Calculated properties

formula & space group & theory & result & measured \\
\hline
FrEuBr$_{3}$ & Cmcm & HSE06 hybrid DFT & calculated minimum direct energy gap 3.15 eV; calculated band gap in the presence of spin-orbit coupling 2.85 eV & - \\
C$_{20}$H$_{22}$O$_{6}$ & C2 & HSE06 hybrid DFT & calculated minimum direct energy gap 5.38 eV; calculated band gap in the presence of spin-orbit coupling 5.14 eV & - \\
TlHgZrF7 & Cmcm & HSE06 hybrid DFT & calculated minimum direct energy gap 5.50 eV; calculated band gap in the presence of spin-orbit coupling 5.39 eV; calculated direct band gap with SOC 5.48 eV & - \\
Cs$_{2}$AgBaBr$_{5}$ & Cmc2$_{1}$ & HSE06 hybrid DFT & calculated minimum direct energy gap 4.03 eV; calculated band gap in the presence of spin-orbit coupling 4.00 eV & - \\
C$_{18}$H$_{18}$ClNO & P$\bar{1}$ & r2SCAN+rVV10 & calculated minimum direct energy gap 3.08 eV & - \\
Rb$_{5}$P$_{4}$ & C2/m & HSE06 hybrid DFT & calculated minimum direct energy gap 0.87 eV & - \\
U(PO4)F2 & Pmmn & HSE06 hybrid DFT & calculated minimum direct energy gap 4.13 eV & - \\
Pb2InPuBr8 & P2/m & HSE06 hybrid DFT & calculated minimum direct energy gap 2.19 eV & - \\
KEuW$_{2}$O$_{8}$ & C2/c & HSE06 hybrid DFT & calculated minimum direct energy gap 3.50 eV & - \\
RbAuNpS3 & Cmcm & HSE06 hybrid DFT & calculated minimum direct energy gap 1.97 eV & - \\
C$_{24}$H$_{18}$N$_{4}$O$_{6}$PdS$_{2}$ & P$\bar{1}$ & HSE06 hybrid DFT & calculated minimum direct energy gap 4.29 eV; calculated band gap in the presence of spin-orbit coupling 4.28 eV & - \\
Zr2Te4O11Br2 & P-1 & HSE06 hybrid DFT & calculated minimum direct energy gap 3.77 eV; calculated band gap in the presence of spin-orbit coupling 3.57 eV; calculated direct band gap with SOC 3.69 eV & - \\
Mg3N2 & P63/mmc & HSE06 hybrid DFT & calculated minimum direct energy gap 2.51 eV; calculated band gap in the presence of spin-orbit coupling 2.50 eV & Mg3N2 (Ia-3): band gap = 2.8 eV \\
FrNO$_{2}$ & P3$_{1}$21 & HSE06 hybrid DFT & calculated minimum direct energy gap 4.43 eV; calculated band gap in the presence of spin-orbit coupling 4.24 eV; calculated direct band gap with SOC 4.39 eV & - \\
(NH$_{4}$)$_{3}$Zr$_{2}$(SO$_{4}$)F$_{9}$·2H$_{2}$O & C2/m & HSE06 hybrid DFT & calculated minimum direct energy gap 6.35 eV; calculated band gap in the presence of spin-orbit coupling 6.33 eV & - \\
Ca$_{8}$PdN$_{4}$ & F$\bar{4}$3m & r2SCAN meta-GGA & calculated minimum direct energy gap 0.22 eV & - \\
AcAg2BSe4 & I222 & HSE06 hybrid DFT & calculated minimum direct energy gap 0.88 eV; calculated band gap in the presence of spin-orbit coupling 0.88 eV; calculated direct band gap with SOC 0.88 eV & - \\
Li$_{2}$CdSnSe$_{4}$ & Pna2$_{1}$ & r2SCAN+rVV10 & calculated minimum direct energy gap 1.99 eV; calculated band gap in the presence of spin-orbit coupling 1.87 eV & band gap = 2.2 eV (powder, diffuse reflectance) \\
C$_{20}$H$_{15}$N$_{3}$O$_{2}$ & P$\bar{1}$ & HSE06 hybrid DFT & calculated minimum direct energy gap 3.27 eV; calculated band gap in the presence of spin-orbit coupling 3.26 eV & - \\
elpasolite Cs$_{2}$NaGdCl$_{6}$ & - & HSE06 hybrid DFT & calculated minimum direct energy gap 6.32 eV & - \\
C$_{34}$H$_{30}$N$_{4}$S$_{2}$ & P$\bar{1}$ & HSE06 hybrid DFT & calculated minimum direct energy gap 1.29 eV; calculated band gap in the presence of spin-orbit coupling 0.81 eV & - \\
PbZrO$_{3}$ & R$\bar{3}$c & HSE06 hybrid DFT & calculated minimum direct energy gap 3.78 eV; calculated band gap in the presence of spin-orbit coupling 3.42 eV; calculated direct band gap with SOC 3.42 eV & - \\
CaZr2IrO8 & Cmmm & HSE06 hybrid DFT & calculated minimum direct energy gap 1.73 eV & - \\
Li$_{2}$SrBr$_{4}$ & C2/m & r2SCAN+rVV10 & calculated minimum direct energy gap 5.19 eV & - \\